Task: estimate the r2SCAN result for Cs2VSbO6 in P21/m, #11.
Answer: ρ_calc 4.60 g/cc, decomposition energy ΔE_d (compound minus competing phases) -9 meV atom⁻¹ and cohesive energy (E_coh) 4.74 eV per atom

Q: What does r2SCAN+rVV10 give for the Tc-Ru compound Tc4Ru in P-3m1, #164?
A: The cell volume per atom is 14.0 A^3/atom.

Q: What does a learned potential, harmonic, on a structure that the potential relaxed and DFT didn't give for the potassium copper cadmium sulfide KCuCd2S3 in Ama2, #40 (element: K)?
A: The lowest Γ-point optical phonon frequency from a machine-learned potential (negative if imaginary) is 23 cm-1, the ML-potential frequency of the top Gamma-point phonon excluding the LO shift is 366 cm-1, the MLIP-predicted frequency of the softest cell-doubling mode (negative for an unstable mode) is -16 cm-1, the imaginary soft-mode frequency from an ML potential (most negative value, 0 if none) is -16 cm-1 and the phonon ω_max (MLIP) is 368 cm-1.

Task: estimate the r2SCAN result for Ti2SiP in P63/mmc, #194.
Answer: total magnetic moment per atom 0.00 μ_B/atom

Task: estimate the r2SCAN result for (H3O)PbI3 in R3, #146.
Answer: total magnetic moment per atom 0.00 μ_B/atom

Task: estimate the a learned potential, which relaxed it where DFT didn't result for the titanium chromium phosphide TiCrP2 in P-6m2, #187.
Answer: volume after relaxation with a machine-learning potential only 13.65 A^3/atom, formation energy from geometry optimization with a machine learning interatomic potential alone -0.748 eV per atom and MLIP hull distance at the MLIP-optimized geometry 127 meV atom⁻¹

Task: estimate the r2SCAN result for the Hf-Al compound HfAl2 in Fd-3m, #227.
Answer: ΔH_f -0.51 eV per atom

Task: estimate the r2SCAN result for Ni2TiIn in Fm-3m.
Answer: electron-phonon resistivity at 300 K 55.5 micro-ohm cm

Task: estimate the r2SCAN result for the Ru-Zn compound RuZn in P4/nmm, #129.
Answer: cell volume per atom 13.5 A^3/atom

Task: estimate the r2SCAN result for KAuTe in Pmma.
Answer: cell volume per atom 34.1 A^3/atom
When KAuTe (P63/mmc) is measured, the volume is 30.36 Å³/atom (diffraction).

Task: estimate the r2SCAN result for the barium beryllium phosphide BaBe2P2 in I4/mmm, #139 (temperature: 600, doping: 20).
Answer: n-type conductivity mass at 600 K and a doping level of 10²⁰ cm⁻³ 0.50 mₑ, Fermi surface complexity factor at 600 K for an electron concentration of 10²⁰ cm⁻³ 2.1, (S²σ)_max for electron doping along the highest-PF axis (CRTA, τ = 10 fs, T = 600 K) 24.4 μW/(cm K²), hole conductivity effective mass m*_c (p = 10²⁰ cm⁻³, T = 600 K) 0.69 mₑ, N_v*K* for holes (p = 10²⁰ cm⁻³, T = 600 K) 2.0 and p-type PF_max (best axis, 600 K, τ = 10 fs) 45.5 μW/(cm K²)

Task: estimate the r2SCAN+D4 result for ScO(OH)·H2O in P21, #4.
Answer: cell volume per atom 9.3 A^3/atom

Q: What does r2SCAN give for the Li-Sn compound Li5Sn in P6/mmm, #191?
A: The ρ_calc is 2.33 g/cc, the decomposition energy ΔE_d (compound minus competing phases) is 29 meV atom⁻¹, the cohesive energy (E_coh) is 2.17 eV per atom and the Fermi-level density of states is 0.42 per eV per atom.

Task: estimate the vdW-DF-cx result for the lithium copper thorium iodide LiCuThI6 in P3, #143.
Answer: cell volume per atom 36.2 A^3/atom

Task: estimate the r2SCAN+rVV10 result for Cs2CaGeBr6 in R-3.
Answer: cell volume per atom 35.0 A^3/atom

Task: estimate the r2SCAN result for In2ZrS4Cl2 in P-3m1.
Answer: average electron effective mass 0.87 mₑ

Q: What does isotropic Eliashberg theory in PBEsol give for the Lu-Ni-Pb compound LuNiPb in F-43m, #216?
A: The superconducting transition temperature from isotropic Eliashberg theory is 1.4 K.

Q: What does r2SCAN give for ilmenite-type CuVO3 in R-3, #148?
A: The electronic part of the relative permittivity (ε_el) is 17.60, the frequency of the lowest Γ-point optical mode is 122 cm-1, the highest optical phonon frequency for q → 0 including the nonanalytic term is 711 cm-1 and the average polar-mode frequency ⟨ω⟩ is 257 cm-1.

Task: estimate the PBEsol result for the tantalum cobalt nickel germanide Ta2Co2NiGe in Cmcm, #63.
Answer: ΔH_f -0.40 eV per atom

Q: What does r2SCAN+rVV10 give for the gallium tin bromide GaSn2Br5 in P-1, #2?
A: The ρ_calc is 4.82 g/cc, the decomposition energy ΔE_d (compound minus competing phases) is 40 meV atom⁻¹ and the cohesive energy (E_coh) is 2.91 eV per atom.

Task: estimate the r2SCAN result for the titanium tantalum carbide TiTa4C5 in I4/mmm, #139.
Answer: cell volume per atom 10.9 A^3/atom

Task: estimate the r2SCAN result for spinel Sn3N4 in Fd-3m, #227.
Answer: total magnetic moment per atom 0.00 μ_B/atom

Q: What does r2SCAN give for rock-salt InSe?
A: The cell volume per atom is 25.2 A^3/atom.

Q: What does r2SCAN+rVV10 give for BaGaSi in P-6m2?
A: The largest plasma energy ħω_p along any direction is 4.01 eV and the difference between the maximum and minimum plasma frequencies is 1.78 eV.